First-principles data

* CsCl-type RuAl: DFT-PBEsol volume 13.2 Å³/atom [experiment: volume = 13.39 Å³/atom (diffraction)]
* InAlGa2Sb4 in Pmm2, #25: PET-OMat-S (machine-learned potential) volume 31.6 Å³/atom
* Mg2SnSiN4 in I-4, +0.75% uniaxial strain along [100]: DFT-PBE volume 12.7 Å³/atom
* h-scandium(III) nitride: DFT-PBEsol volume 13.2 Å³/atom [experiment: ScN (Fm-3m): volume = 11.39 Å³/atom (diffraction)]
* Ba3FeN3 in P63/m: MACE-MPA-0 (machine-learned potential) volume 23.2 Å³/atom
* ordered ZnS0.875Se0.125 in P3m1, #156, -1.5% biaxial strain parallel to (0001): Stillinger-Weber (force field) volume 19.9 Å³/atom
* GeSiO4 in P63: DFT-PBE volume 17.0 Å³/atom
* TiZrO4 in R-3m: DFT-PBEsol volume 10.0 Å³/atom